DFT results

* scheelite-type CaMoO4 (space group I4_1/a): revPBE+D3 elastic modulus C33 116 GPa, elastic modulus C44 34.3 GPa, elastic modulus C66 42.7 GPa; vs lab value: C33 126 GPa (single crystal, 293 K), C44 36.9 GPa (tetragonal 4/m, single crystal), C66 46.1 GPa (single crystal, 293 K)
* NaSi3BO8 (space group P-1): HSEsol elastic modulus C33 115 GPa, elastic modulus C44 59.4 GPa, elastic modulus C66 38.3 GPa
* NaBrO3 (space group P2_13): GGA-PBEsol elastic modulus C33 55.9 GPa, elastic modulus C44 16.3 GPa, elastic modulus C66 16.3 GPa; vs lab value: C44 15.06 GPa (single crystal)
* bixbyite In2O3: optB88-vdW elastic modulus C33 226 GPa, elastic modulus C44 57.5 GPa, elastic modulus C66 57.5 GPa
* monoclinic Cu2GeS3 (space group Cc): DFT-LDA elastic modulus C33 160 GPa, elastic modulus C44 32.2 GPa, elastic modulus C66 45.8 GPa
* GaSb: BEEF-vdW elastic modulus C33 66.3 GPa, elastic modulus C44 34.6 GPa, elastic modulus C66 34.6 GPa; vs lab value: C44 43.4 GPa
* calcite-type FeCO3: MS2 elastic modulus C33 200 GPa, elastic modulus C44 112 GPa, elastic modulus C66 153 GPa; vs lab value: C33 125 GPa (by Brillouin spectroscopy), C44 41 GPa (by Brillouin spectroscopy), C66 59 GPa (give or take 3, by Brillouin spectroscopy)
* perovskite KMgF3: B3LYP elastic modulus C33 131 GPa, elastic modulus C44 47.5 GPa, elastic modulus C66 47.5 GPa; vs lab value: C44 49.83 GPa
* wurtzite CdS (space group P6_3mc): MS2 elastic modulus C33 90.4 GPa, elastic modulus C44 14.4 GPa, elastic modulus C66 16.0 GPa; vs lab value: C33 94.8 GPa (single crystal, 298 K), C44 14.7 GPa (hexagonal, single crystal, 293 K, ultrasonic), C66 16.3 GPa (wurtzite, single crystal)
* gillespite I (BaFeSi4O10): PBE+D3 (remark: D3 may have made this false) elastic modulus C33 92.1 GPa, elastic modulus C44 18.9 GPa, elastic modulus C66 40.9 GPa
* Nb4AlC3 (space group P63/mmc): r2SCAN+rVV10 elastic modulus C33 367 GPa, elastic modulus C44 171 GPa, elastic modulus C66 158 GPa
* alpha-Hf: BLYP elastic modulus C33 178 GPa, elastic modulus C44 46.3 GPa, elastic modulus C66 50.0 GPa; vs lab value: C33 197 GPa (hexagonal, single crystal, 298 K), C44 55.7 GPa (single crystal, 300 K), C66 55.1 GPa (hcp, single crystal, 173 K, contains 4.1 mass% Zr)
* CsCl-type NH4Cl (space group P-43m): vdW-DF3-opt2 elastic modulus C33 48.6 GPa, elastic modulus C44 15.8 GPa, elastic modulus C66 15.8 GPa
* CsCl-type TmZn: HSE elastic modulus C33 102 GPa, elastic modulus C44 57.6 GPa, elastic modulus C66 57.6 GPa; vs lab value: C44 52.2 GPa (300 K)
* cubic RbBH4 (space group F-43m): B3LYP elastic modulus C33 25.1 GPa, elastic modulus C44 5.2 GPa, elastic modulus C66 5.2 GPa
* CuAs2O4 (space group P42/mbc): SCAN elastic modulus C33 168 GPa, elastic modulus C44 15.7 GPa, elastic modulus C66 26.2 GPa